r2SCAN+U run on Mg2ZrV2O6 in Pnma finished: mean atomic volume = 10.8 Å3/atom
r2SCAN+rVV10 run on Rb2Ge2Se5 in P-43m finished: mean atomic volume = 37.6 Å3/atom
DFT (r2SCAN) run on CaMn(BO3)2 in R-3c finished: mean atomic volume = 10.1 Å3/atom
DFT-PBEsol run on PtGa in P2_13 finished: mean atomic volume = 14.7 Å3/atom
DFT (r2SCAN) run on Co2NiPt3 in C2/m finished: mean atomic volume = 13.5 Å3/atom
DFT (r2SCAN) run on MnTiN2 in Pna2_1 finished: mean atomic volume = 12.2 Å3/atom
DFT (r2SCAN) run on Sc2HfFe5Co in P-3m1 finished: mean atomic volume = 14.4 Å3/atom
DFT (r2SCAN) run on Nb7As2S14 in P21 finished: mean atomic volume = 19.4 Å3/atom
hybrid DFT (HSE06) run on Ca3B2N4 in I2_13 finished: mean atomic volume = 17.6 Å3/atom
BEEF-vdW run on KPO3 in P213 finished: mean atomic volume = 18.1 Å3/atom [measured: KPO3 (Pnma): volume = 17.11 Å³/atom (diffraction)]
DFT (r2SCAN) run on Pt5Ga3 in Cmmm finished: mean atomic volume = 14.9 Å3/atom [measured: volume = 14.74 Å³/atom (diffraction)]
DFT (r2SCAN) run on Hf7B10N2 in P-6m2 finished: mean atomic volume = 10.2 Å3/atom